Formula; Symmetry; System; Method; Volume [Å³/atom]; measured
Mg2CdZnO4; P4/mmm; +1% uniaxial strain along [110]; PET-OMat-S (machine-learned potential); 11.1; -
SnBi; I4̄m2; +1.2% (100) biaxial strain; DFT-PBE; 32.3; -
ordered Sc₀.₅Ga₀.₅N; P4̄m2; uniaxial strain ε = +1.5% along [100]; PET-OMat-S (machine-learned potential); 13.3; -
BaTi₂SnO₆; Fm3̄m; -; DFT-PBEsol; 12.2; -
2H-Si₀.₅Ge₀.₅; -; -; DFT (LDA); 20.6; -
BiTe; P-3m1; -; GFN1-xTB (tight binding); 30.9; volume 33.89 Å³/atom (diffraction)
tantalum (Ta); Fm3̄m; -; DFT-PBEsol; 18.2; Ta (P-421m): volume 18.44 Å³/atom (295 K, diffraction)
Mo₃Si₅C₈; P3m1; -0.75% (0001) biaxial strain; PET-MAD-S 1.6 (machine-learned potential); 11.1; -
BaCa₂As₂; Cmc2₁; -; DFT-PBEsol; 30.3; -
ordered W₀.₇₅Mo₀.₂₅O₃; P4/mmm; uniaxial strain ε = -1% along [100]; DFT-PBEsol; 13.6; -
KLiZnS₂; I4̄m2; -; WC; 20.1; -
In2Al3As5; R3m; -; GFN1-xTB (tight binding); 23.6; -
MgInS₂I; P2/m; -; DFT-PBEsol; 26.2; -
CoPtNi₆Si₈; Pm; at 2.5 GPa; DFT-PBEsol; 12.0; -
Ni₃Fe; R3̄m; +2% (0001) biaxial strain; DFT-PBEsol; 10.9; unstrained Ni3Fe (Pm-3m): volume 11.14 Å³/atom (diffraction)
Pb2SbVO6; Amm2; -; MACE-MPA-0 (machine-learned potential); 13.6; -